- trigonal Hg3 S1 Te5 Zn3 (space group #156): DFT-PBEsol formation energy -0.2 eV per atom
- Cs2Fe3HfF12 (space group C2/m): PBE+U largest local magnetic moment (spin contribution) 3.780 Bohr magnetons
- cubic Co4 Fe1 S8 Zn1 (space group #216): PET-OMat-S (machine-learned potential) formation energy -0.5 eV per atom
- rhombohedral C2 Mo1 Ta1 V1 (space group #160), under uniaxial strain of +4.5% in the [11̄00] direction: DFT (r2SCAN) calculated band gap Eg 0.0 eV
- cubic Ag2O (space group Pn-3m): DFT-PBE volumetric mass density 6.907 g cm⁻³, avg. NN distance rNN 2.084 Å, cell parameter a 4.812 Å, ⟨d⟩ from the Ag site to its 2 NNs 2.084 Å [experiment: density = 7.22 g/cm³ (cubic, 298 K), a = 4.74 Å (C3 (cuprite type), diffraction)]
- Cd2CrO4 (space group Pbam): PBE+U average volume per atom 12 Å³ per atom
- tetragonal Ga2 P1 Sb1 (space group #115), using the In₂PSb cell parameters: MACE-MPA-0 (machine-learned potential) single-crystal elastic constant C44 28.30 GPa, polycrystalline Poisson's ratio ν (Hill average) 0.017, longitudinal sound velocity vl (polycrystalline) 3.478 km/s, speed of sound (shear waves, polycrystal) 2.438 km/s, elastic Debye temperature θD 250.3 K
- trigonal Ge1 In2 Mn1 Te5 (space group #156): DFT (LDA) DOS near EF (about ±0.2 eV) 0.462 states/eV per atom, spin polarization near the Fermi level 6.84 %, largest local magnetic moment (spin contribution) 3.728 Bohr magnetons
- orthorhombic Cr1 Mn1 Te2 (space group #58), under biaxial strain of +1.5% in the (001) plane, other dimensions fixed: DFT (LDA) avg. NN distance rNN 2.687 Å, shortest Te–neighbor distance in the first coordination shell 2.685 Å, first-shell Te bond distance (max.) 2.706 Å
- rhombohedral Ni1 W1 (space group #166): EAM (force field) (remark: doubtful: the cell is unstable against strain in DFT) isotropic shear modulus μ (Hill approximation) 29.97 GPa, aggregate Young's modulus Y (VRH) 83.75 GPa, single-crystal elastic constant C11 220.5 GPa, single-crystal elastic constant C12 114.3 GPa, single-crystal elastic constant C13 80.48 GPa, single-crystal elastic constant C33 233.5 GPa
- wurtzite ZnO (space group P63mc), +0.75% uniaxial strain along [11-20]: PBE+D3 calculated band gap Eg 0.9 eV [experiment: unstrained ZnO (P63mc): band gap = 3.37 eV (powder, 10 K, photoluminescence)]
- Mn2Co2SiGe (space group Pmc21): DFT-PBE total magnetic moment per atom 1.2 μ_B/atom
- monoclinic Hf1 Pt1 S4 (space group #10), +1.6% [001] uniaxial strain, lateral dimensions fixed: rev-vdW-DF2 (remark: doubtful) hole conductivity effective mass (directional harmonic mean) 0.656 m0
- orthorhombic F1 N1 Nb1 (space group #65): DFT (r2SCAN) DOS near EF (about ±0.2 eV) 0.461 states/eV per atom
- 27R-silicon carbide, under uniaxial strain of +0.75% in the [11̄00] direction: PET-OMAD-S (machine-learned potential) average volume per atom 10 Å³ per atom [experiment: unstrained SiC (27-layer polytype, R3m): volume = 10.34 Å³/atom (diffraction)]
- tetragonal Ca2 O6 Ti1 V1 (space group #123): PET-OMat-S (machine-learned potential) bulk modulus B0 174 GPa
- Bi2 Se1 Te2, two-dimensional (2D) nanosheet: DFT-PBEsol avg. NN distance rNN 2.895 Å, vertical distance between the top and bottom atoms 6.817 Å, cell parameter a 4.291 Å, lattice constant b 9.547 Å, average distance from the Bi site to its first coordination shell 3.032 Å
- monoclinic Ge1 Ru5 Si2 (space group #10), under biaxial strain of -2% in the (100) plane: RPBE (remark: doubtful: the average over energy may be far from the value at the Fermi level itself, and can even change the other way) DOS near EF (about ±0.4 eV) 0.744 states/eV per atom
- trigonal C6 Ge1 Si5 (space group #156), under biaxial strain of -1.5% in the (0001) plane: DFT-PBE cell parameter a 3.075 Å, c-axis lattice parameter 15.37 Å, volumetric mass density 3.761 g cm⁻³, avg. NN distance rNN 1.887 Å, shortest C–neighbor distance in the first coordination shell 1.879 Å, first-shell C bond distance (max.) 1.999 Å
- tetragonal O6 Sn1 Sr2 Ti1 (space group #87): DFT-PBEsol calculated band gap Eg 2.9 eV
- rhombohedral Ge1 Ru4 Si3 (space group #146), under uniaxial strain of -1.2% in the [0001] direction: DFT-PBEsol calculated smallest valence-to-conduction band gap at the same k-point 0.296 eV
- tetragonal Pb3 S4 Sn1 (space group #99): HSE06@PBE calculated band gap Eg 0.8 eV
- rhombohedral C5 Nb1 Ta2 Ti2 (space group #160), under uniaxial strain of -2% in the [0001] direction: DFT-PBEsol cell parameter a 3.123 Å, c-axis lattice parameter 37.17 Å, volumetric mass density 9.688 g cm⁻³, avg. NN distance rNN 2.180 Å, shortest Ti–neighbor distance in the first coordination shell 2.162 Å, first-shell Ti bond distance (max.) 2.174 Å
- trigonal Ge1 Si1 (space group #164): WC (remark: doubtful: the gap is so narrow that the bands may be crossed or inverted) calculated band gap Eg 0.0 eV [experiment: Si0.5Ge0.5 (alloy, amorphous): optical gap = 1.43 eV (film, hydrogenated a-Si,Ge:H, about 50 at.% Ge, magnetron sputtered, Tauc plot)]
- tetragonal Al3 Ga3 Zr2 (space group #119), under biaxial strain of +0.8% in the (001) plane: PET-OMAD-S (machine-learned potential) E_strain 1.260 meV/atom, ⟨σ∥⟩ (tension positive) 1.489 GPa
- BaMgPCl (space group P4/nmm): SCAN DOS near EF (about ±0.2 eV) 0.070 states/eV per atom
- trigonal Ag1 In1 Ni1 (space group #156): DFT-PBEsol formation energy 0.0 eV per atom
- orthorhombic silica (SiO₂) (space group #33), under biaxial strain of +3% in the (001) plane, other dimensions fixed: DFT-PBE electron effective mass m* 0.56 m0 [experiment: SiO2 (amorphous): electron mass = 0.5 m_e (film, tunnelling effective mass, thermally grown thin oxide, Fowler-Nordheim tunnelling)]
- indium antimonide (InSb): rSCAN average volume per atom 35 Å³ per atom [experiment: volume = 33.98 Å³/atom (diffraction)]
- tetragonal Al3 W1 (space group #139): DFT (r2SCAN) average volume per atom 15 Å³ per atom
- tetragonal In1 Li1 Se1 (space group #123): DFT-PBE average volume per atom 26 Å³ per atom
- hexagonal Ir1 Pd1 Ru2 Si2 (space group #187), using the Ru₂PdNiSi₂ cell parameters: DFT-PBE avg. NN distance rNN 2.462 Å, ⟨d⟩ from the Ir site to its 3 NNs 2.341 Å